Simulation summary

Al2 Cu2 Ni1 Rh3 in Fmm2 by DFT-r2SCAN (remark: doubtful: it includes the strain energy of another functional's geometry) → enthalpy of formation -0.31 eV per atom
Al1 Ba2 Sb1 in Amm2, neutral Ba self-interstitial (Ba_{i}), 32-atom cell, from the pure elements by DFT-PBEsol (remark: doubtful: it includes the strain energy of another functional's geometry) → formation enthalpy 1.22 eV
w-BN by DFT-r2SCAN (remark: doubtful: it includes the strain energy of another functional's geometry) → enthalpy of formation -1.34 eV per atom [measured: formation enthalpy -263.2 kJ/mol (powder, 298.15 K, fluorine bomb calorimetry)]
Al4 Cu1 Rh1 in I422 by DFT-PBEsol → electronic density of states near the Fermi level (within about 0.4 eV) 0.423 states/eV per atom
L12 Ag3In, neutral Ag vacancy (V_{Ag}), 32-atom cell, In-rich by DFT-PBE (remark: doubtful: it includes the strain energy of another functional's geometry) → formation enthalpy 0.35 eV
Cl1 K1 in Pm-3m by DFT (LDA) → atomic volume 23.8 Å^3/atom [measured: Cl1 K1 (Fm-3m): volume 31.15 Å³/atom (diffraction)]
L12 MnZn3 by DFT-PBEsol (remark: not the ground state) → total magnetic moment per atom 0.64 Bohr magnetons per atom
O3 Rb2 Sn2 in R-3m, neutral Sn vacancy (V_{Sn}), 28-atom cell, from the pure elements by DFT (LDA) (remark: doubtful: it includes the strain energy of another functional's geometry) → formation enthalpy 3.85 eV